HSE06@PBE run on SnGeO4 [Cmmm], +1.5% biaxial strain in the (001) plane finished: computed band-gap energy = 2.59 eV
HSE06@PBE run on 2H-SiC [P6_3mc] finished: computed band-gap energy = 3.20 eV; vs experiment: band gap = 3.2 eV (2H)
PBEsol+U run on orthorhombic Ba4AlFeNb2O12 [Amm2] finished: computed band-gap energy = 0.87 eV
PBE run on monoclinic Li4H3O3Cl [P2_1/m] finished: computed band-gap energy = 4.69 eV
PBE run on monoclinic Zr2FeSe2S2 [Cm] (remark: doubtful: the gap is so narrow that the bands may be crossed or inverted) finished: computed band-gap energy = 0.02 eV
HSE06@PBE run on cubic SrZrO3 [Pm-3m] finished: computed band-gap energy = 5.25 eV
r2SCAN run on rhombohedral ordered MnHf0.5Ti0.5O3 [R3] finished: computed band-gap energy = 1.19 eV
HSE06@PBE run on SnSe, nanosheet, -1% in-plane biaxial strain finished: computed band-gap energy = 1.21 eV
HSE06@PBE run on rhombohedral AlGaO3 [R3c] finished: computed band-gap energy = 5.31 eV; vs experiment: AlGaO3 (alloy, R-3c): band gap = 6.45 eV (film, XPS energy-loss onset)
HSE06@PBE run on trigonal W2MoO9 [P-3m1], uniaxial [0001] strain of +1.5% finished: computed band-gap energy = 1.92 eV
HSEsol run on trigonal ordered ZnS0.5Se0.5 [P3m1] finished: computed band-gap energy = 2.34 eV
PBE run on rhombohedral PbSi5N8 [R-3m], +0.75% biaxial strain parallel to (0001) finished: computed band-gap energy = 1.02 eV
PBE run on cubic In3BP4 [P-43m], pressurized to 0.5 GPa finished: computed band-gap energy = 0.49 eV
PBE+D3(BJ) run on rhombohedral CdI2 [R3m] finished: computed band-gap energy = 2.23 eV; vs experiment: CdI2 (P63mc): band gap = 3.47 eV (an indirect gap, at an unstated temperature, from the absorption edge)
revPBE run on hexagonal MnIn2TiO6 [P-6m2] finished: computed band-gap energy = 0.00 eV
LDA run on tetragonal ordered MgS0.5Se0.5 [P4/mmm] finished: computed band-gap energy = 2.01 eV